First-principles data

L12 GaFe3 ([111] axis strained uniaxially by -2.25%) was studied in WC, where its D(E) averaged from about 0.2 eV below to about 0.2 eV above EF equals 0.599 states/eV per atom, its average electron speed at the Fermi level equals 2.541 10⁵ m/s, its DOS spin polarization near EF equals 6.63 %, its largest on-site spin moment equals 2.232 μ_B, its MAE per atom (> 0 for easy axis) equals -0.018 meV/atom and its magneto-crystalline anisotropy energy (MAE) per volume (positive values favour an easy axis) equals -0.248 MJ/m³. When unstrained GaFe3 (Fm-3m) is measured, the ordered moment is 2.5 μB (for Fe).
Within DFT-PBEsol, CsGeTaS5 (space group P-1) (biaxially strained by +3.6% in the (001) plane) is found to have an E(ε) − E(0) of 6.044 meV/atom and a mean biaxial stress (tension positive) of 1.109 GPa.
Within SCAN, CaGa2GeO6 (space group R-3) (remark: doubtful: it includes the strain energy of another functional's geometry) is found to have an enthalpy of formation of -2.30 eV per atom.
CuNiW (space group Cmmm) was studied in DFT-PBEsol, where its calculated band gap equals 0.00 eV.
Within DFT-HSE06, GaBiAg2S4 (space group I-42m) is found to have an atomic volume of 24.8 Å³ per atom.
Au4AgCu3Hf4Mg4 (space group P-43m) was studied in DFT-r2SCAN, where its D(E) averaged from about 0.4 eV below to about 0.4 eV above EF equals 0.432 states/eV per atom.
YLi2SbS4 (space group I-4m2) was studied in DFT-HSE06, where its n(193 nm) equals 1.770 and its extinction coefficient κ (λ = 193 nm) equals 1.351.
Within DFT-r2SCAN, AlIn5P4As2 (space group P3m1) (biaxially strained by +2% in the (11-20) plane) is found to have an atomic volume of 26.4 Å³ per atom.
Bi2AlSr (space group P4/mmm) was studied in DFT-r2SCAN, where its D(E) averaged from about 0.2 eV below to about 0.2 eV above EF equals 0.394 states/eV per atom and its average electron speed at the Fermi level equals 8.756 10⁵ m/s.
CoCu3 (space group Pm-3m) was studied in DFT-PBEsol, where its Debye temperature derived from elastic moduli equals 381.5 K.
Within DFT-r2SCAN, Ni3Pd3Co4 (space group P3m1) (uniaxial strain ∥ [11-20]: +2%, transverse dimensions constant) is found to have a total magnetic moment per atom of 1.10 μB/atom.
Within rev-vdW-DF2, Sb3TeS2 (space group P-3m1) is found to have an atomic volume of 27.7 Å³ per atom.
Within PBEsol+DMFT, V2CdS6 (space group C2/m) is found to have a maximum PM-phase persistent d-shell moment of 0.163 μ_B, a max. d-shell μ_inst of 1.752 μ_B and a quasiparticle mass enhancement of 1.169.
CrRuGa (space group P3m1) was studied in MACE-MPA-0 (machine-learned potential), where its elastic modulus C44 equals 75.06 GPa, its ν (Hill average) equals 0.293, its longitudinal acoustic velocity (polycrystalline average) equals 5.521 km/s, its polycrystalline transverse sound velocity equals 2.985 km/s and its Debye temperature derived from elastic moduli equals 415.5 K.
HfZnGa2 (space group P4/mmm) was studied in DFT-r2SCAN, where its enthalpy of formation equals -0.42 eV per atom.
Within optB88-vdW, Zn4SeTe2S (space group Cm) (+1.6% uniaxial strain along [001]) is found to have a hole conductivity effective mass (directional harmonic mean) of 0.257 m0, an E(ε) − E(0) of 1.269 meV/atom and a uniaxial stress σ (positive in tension) of 1.012 GPa.
NdAgSeTe (space group R-3m) was studied in DFT-HSE06, where its total magnetic moment per atom equals 0.75 μB/atom.
AlCu2Co2Ir (space group Imm2) was studied in PET-OMat-S (machine-learned potential), where its atomic volume equals 12.6 Å³ per atom.
Si2GeC3 (space group Cm) (biaxially strained by +0.8% in the (100) plane) was studied in DFT-r2SCAN (remark: doubtful), where its CBM effective mass equals 0.40 m0.
Within DFT-HSE06, LiRbCsSb (space group P21/m) (remark: doubtful: it includes the strain energy of another functional's geometry) is found to have an enthalpy of formation of -0.53 eV per atom.
Within AM05, In2Rh (space group Fm-3m) (remark: without LO-TO splitting) is found to have a highest-frequency Γ mode without LO–TO splitting of 168 cm^-1.
Nb3Co2RuSi3 (space group P3m1) was studied in SevenNet-l3i5 (machine-learned potential), where its B0 equals 178 GPa.
Br (space group Immm) was studied in HSE06+D3(BJ) (remark: doubtful: it includes the strain energy of another functional's geometry), where its relative energy vs. the Cmce polymorph equals 253.0 meV/atom.
YAgCuPb (space group F-43m) was studied in vdW-DF3-opt1, where its B0 equals 81 GPa.